DFT results

formula & space group & case & functional & computed minimum direct energy gap [eV] & measured \\
\hline
CsGeI2Br & Pmmm & +2% uniaxial strain along [100] & PBE0 & 3.227 & - \\
PbHgSe2 & P-6m2 & - & PBEsol0 & 0.719 & - \\
BiGaS3 & R3c & - & PBE0@PBE & 2.189 & - \\
GeBi2Te4 & - & sheet, +1.6% biaxial strain in its plane & HSE06@PBE & 0.999 & - \\
ordered W0.25Mo0.75Se2 & Pmm2 & - & GW (G₀W₀@PBE) & 1.412 & - \\
lanthanum silver oxysulfide & P3m1 & +1.6% isotropic strain within the (0001) plane & PW91 & 0.372 & - \\
RbO4Cl & F-43m & on the lattice of CsO4Cl & HSE & 6.718 & - \\
wurtzite MgO & P63mc & +3% biaxial strain in the (11-20) plane & r²SCAN & 4.124 & unstrained MgO (NaCl type, Fm-3m): band gap 8.0 eV \\
MoSSe & - & 2D form & GGA-PBEsol & 1.706 & - \\
anatase titanium dioxide & I41/amd & - & B3LYP & 4.161 & smallest direct gap 3.98 eV (anatase, experiment quoted from earlier work) \\
Cd6Se5Te & R3 & - & GGA-PBEsol & 0.484 & - \\
α-NaFeO2-type SrHfN2 & - & - & HSE06@PBE & 1.944 & - \\
ordered PbS0.5Se0.5 & R-3m & - & revTPSS & 0.385 & PbS0.5Se0.5 (alloy, Fm-3m): band gap 0.33 eV (300 K) \\
MgZnSn4O10 & Amm2 & - & HSE06@PBE & 3.325 & - \\
CuBiCl4 & C2/m & - & PBEsol0 & 2.863 & - \\
Ge2SbAlS5 & - & 2D form, under an in-plane biaxial strain of -1.6% & HSE & 1.045 & - \\
MoWS3Se & P3m1 & - & LDA & 1.611 & - \\
MgTe & Fm-3m & -1% uniaxial strain along [111] & HSE06@PBE & 3.140 & unstrained MgTe (F-43m): band gap 3.5 eV (quoted in the Experimental column of Table 1) \\
zinc-blende InP & F-43m & +3% biaxial strain in the (001) plane & GGA-PBEsol & 0.265 & unstrained InP (sphalerite, F-43m): band gap 1.35 eV (at Γ) \\
Mg3SSeTe & P3m1 & - & GW (G₀W₀@PBE) & 2.584 & - \\
SnGe4STe4 & R3m & - & rev-vdW-DF2 & 0.599 & - \\
pyrochlore cadmium pyroantimonate & - & - & PBE+D3 & 0.538 & - \\
Pb2TiSnO6 & P4/mmm & at 12 gigapascals & GGA-PBEsol & 2.441 & - \\
ScYAl2O6 & R3 & - & LDA & 4.684 & - \\